DFT results

Crystal & Symmetry & Theory & Remark & Result & lab value \\
\hline
AgAuF$_6$ & P312, trigonal & r²SCAN & - & electron density of states mass 2.3 m_e; effective density of conduction states at 300 K 9e+19 per cm³; distance to the next conduction band 0.17 eV; hole mass 1.7 m_e; hole density of states mass 6.6 m_e; effective density of valence states at 300 K 4.2e+20 per cm³ & - \\
ordered AgGaTe$_{0.5}$S$_{1.5}$ & C2, monoclinic & r²SCAN & - & distance to the next valence band 0.13 eV & - \\
YPd$_5$Ga & P4/mmm, tetragonal & r²SCAN & metallic, and in good metals electrons carry most of the heat & electronic thermal conductivity by Wiedemann Franz at 300 K 80 W/(m K); bulk over shear modulus 2.88; longitudinal sound speed 4.59 km/s; transverse sound speed 2.23 km/s; mean sound speed 2.51 km/s; Debye temperature 292 K; minimum lattice thermal conductivity 0.77 W/(m K) & - \\
SnBiSb$_2$ & R-3m, rhombohedral & r²SCAN+rVV10 & - & plasma frequency 8.41 eV; rms Fermi velocity 13.3 ×10⁵ m/s; resistivity times mean free path 9.64 ×10⁻¹⁶ Ω m²; lowest plasma frequency 8.27 eV; highest plasma frequency 8.67 eV; resistivity times mean free path along best axis 9.15 ×10⁻¹⁶ Ω m² & - \\
Pd$_2$CuAu & P4/mmm, tetragonal & r²SCAN & - & nearest neighbours (Cu–Au) 2.74 Å; nearest neighbours (Pd–Pd) 2.74 Å & - \\
MgPtIn & P-62m & r²SCAN & - & plasma frequency 5.76 eV; rms Fermi velocity 8.92 ×10⁵ m/s; resistivity times mean free path 13.9 ×10⁻¹⁶ Ω m²; lowest plasma frequency 4.87 eV; highest plasma frequency 6.16 eV; resistivity times mean free path along best axis 12.7 ×10⁻¹⁶ Ω m² & - \\
lead hexafluorozirconate & Cmme, orthorhombic & r²SCAN & - & density 6.07 g/cm³ & density 5.9 g/cm³ \\
Ba2In5P5 & Pnma & r²SCAN+rVV10 & - & bulk over shear modulus 1.63; longitudinal sound speed 4.27 km/s; transverse sound speed 2.48 km/s; mean sound speed 2.76 km/s; Debye temperature 276 K; minimum lattice thermal conductivity 0.58 W/(m K) & - \\
MnFeAs & Pnma, orthorhombic & r²SCAN & - & calculated band gap 0.0 eV & - \\
low-temperature 4H-strontium manganite & - & r²SCAN+U shifted to the HSE06 gap & - & refractive index at long wavelengths 2.28; electronic permittivity 5.22; refractive index at 589 nm 2.40; birefringence at long wavelengths 0.134; birefringence at 589 nm 0.163; Abbe number 14 & SrMnO3 (cubic perovskite, Pm-3m): electronic permittivity 7.6 (ceramic, 300 K, infrared reflectivity above the phonon frequencies) \\
C$_{13}$H$_{11}$NO$_5$ & P-1, triclinic & r²SCAN+rVV10 & - & field gradient Vzz (N) 2.42 ×10²¹ V/m²; field gradient's asymmetry (N) 0.39; quadrupole coupling size (N) 1.19 MHz; highest NQR line (N) 1.01 MHz & - \\
Na$_2$TlSbS$_4$ & P-42$_1$c, tetragonal & r²SCAN+rVV10 & - & electrons per atom (filled shells, S 3p) 4.8; band centre from the valence band top (filled shells, S 3p) -1.81 eV & - \\
ordered HfAs$_{0.75}$P$_{0.25}$ & P-3m1, trigonal & r²SCAN & - & field gradient Vzz (P) 0.75 ×10²¹ V/m²; field gradient's asymmetry (P) 0.00 & - \\
Ag2H2P2O7 & Fddd & r²SCAN & - & density 4.35 g/cm³ & - \\
NbCoRu$_2$ & P4/mmm, tetragonal & r²SCAN & - & absorption of a small sphere in water (400 to 700 nm) 7.5 μm²/μm³; absorption of a small sphere in water (700 to 1350 nm) 3.3 μm²/μm³ & - \\
Y$_4$Ni$_3$Ga & Pmm2, orthorhombic & r²SCAN & - & energy of formation -0.4 eV per atom & - \\